Simulation summary

InGaAlAs<sub>3</sub> (#44), (010) facet, thickness t = 8.2 Å
functional: HSE06@PBE
calculated smallest direct gap: 1.862 eV

B<sub>3</sub>P<sub>2</sub>N, two-dimensional structure
functional: CHGNet 0.3.0 (machine-learned potential)
mean in-plane Young's modulus of the sheet: 61.11 N/m

InSe (R3m), sheet, 2 layers
functional: PBEsol+D3(BJ)
electron affinity: 4.5 eV
experiment: InSe (layered, R3m): electron affinity = 4.45 eV (few layers)

ordered Sc<sub>0.6</sub>In<sub>0.4</sub>N (#139)
functional: PBEsol
volume: 12 Å³/atom

ZnWO4 (P2/c), (001) surface, 10.0 Å film
functional: HSE06@PBE
electron affinity: 3.9 eV

bct In, (001) facet, thickness t = 9.1 Å
functional: PW91
remark: doubtful
density of states within about 0.2 eV of the Fermi level: 0.584 states/eV per atom

In<sub>5</sub>GaAl<sub>2</sub>As<sub>8</sub> (#6)
functional: PET-OMat-S (machine-learned potential)
formation energy: -0.3 eV/atom

K (#225)
functional: r2SCAN+D4
volume: 76 Å³/atom
experiment: K (Im-3m): volume = 75.62 Å³/atom (diffraction)